| Crystal | Symmetry | Case | measured | Functional | Remark | Result |
|---|---|---|---|---|---|---|
| CaZnHf2N4 | #63 | - | - | GGA-PBEsol | - | calculated widest gap near the Fermi level 0.625 eV; calculated gap between filled and empty levels 0.625 eV |
| Li2SnGeS4 | #8 | gallium substitutional on germanium (Ga_{Ge}), 1 in 4 | - | GGA-PBEsol | - | calculated widest gap near the Fermi level 1.649 eV; calculated gap between filled and empty levels 0.000 eV |
| BaSr2Mn2Si4O14 | #5 | - | - | DSH | - | calculated widest gap near the Fermi level 5.953 eV; calculated gap between filled and empty levels 5.953 eV; largest spin moment on one atom 3.608 μB |
| TiSn2S6 | - | vanadium substitutional on tin in a sheet, 12.5% V | - | HSE06 | doubtful | calculated widest gap near the Fermi level 1.270 eV |
| Mg3Pb3S4Se2 | #5 | - | - | mBJ | - | calculated widest gap near the Fermi level 1.884 eV; calculated gap between filled and empty levels 1.884 eV |
| HgZn4SSe4 | #160 | arsenic substitutional on selenium (As_{Se}) (site 1 of 4), 1 in 12 | - | HSE06 | doubtful: the k-mesh, or the interpolation on it, may be too coarse | calculated widest gap near the Fermi level 1.155 eV |
| BaYCuSe3 | #63 | cesium substitutional on barium (Cs_{Ba}), 1 in 6 | - | GGA-PBEsol | - | calculated widest gap near the Fermi level 0.904 eV; calculated gap between filled and empty levels 0.000 eV |
| In2GaAl4P7 | #8 | zinc substitutional on aluminum (Zn_{Al}) (site 4 of 4), 1 in 8 | - | HSE06 | - | calculated widest gap near the Fermi level 2.010 eV; calculated gap between filled and empty levels 0.000 eV |
| Mo2S3Se | #160 | - | Mo2S3Se (alloy, P63/mmc): optical gap = 1.79 eV (1 layer, photoluminescence) | r2SCAN+D3(BJ) | - | calculated widest gap near the Fermi level 0.222 eV; calculated gap between filled and empty levels 0.222 eV |
| In4GaAlN6 | #146 | lead substitutional on indium (Pb_{In}) (site 2 of 2), 1 in 8 | - | HSE06 | doubtful: the moment doesn't fit the electron count, so bands are partly filled on this k-mesh | calculated widest gap near the Fermi level 0.351 eV; calculated gap between filled and empty levels 0.000 eV; net spin moment of the cell 0.750 μB; largest spin moment on one atom 0.140 μB |
| Hf2ZrSiC4 | P3m1 | - | - | r²SCAN | - | calculated widest gap near the Fermi level 1.332 eV; calculated gap between filled and empty levels 1.332 eV |
| Cu2CdGeTe4 | I-42m | - | - | vdW-DF3-opt2 | - | calculated widest gap near the Fermi level 0.408 eV; calculated gap between filled and empty levels 0.000 eV |
| Al2TeSe4 | #87 | phosphorus substitutional on selenium (P_{Se}), 1 in 16 | - | PBEsol+D3(BJ) | doubtful: the moment doesn't fit the electron count, so bands are partly filled on this k-mesh | calculated widest gap near the Fermi level 1.238 eV; calculated gap between filled and empty levels 0.000 eV |
| MgCdSi2P4 | #82 | - | - | evGW0@r2SCAN | - | calculated widest gap near the Fermi level 2.003 eV; calculated gap between filled and empty levels 2.003 eV |
| CsAcS2 | #166 | arsenic substitutional on sulfur (As_{S}), 1 in 14 | - | HSE06 | - | calculated widest gap near the Fermi level 1.386 eV; calculated gap between filled and empty levels 1.067 eV; net spin moment of the cell 1 μB; largest spin moment on one atom 0.636 μB |
| wurtzite-derived Mg2PN3 | - | - | band gap = 5.3 eV (powder, N K-edge X-ray emission and absorption spectroscopy) | DD-r2SCANH | - | calculated widest gap near the Fermi level 6.169 eV; calculated gap between filled and empty levels 6.169 eV |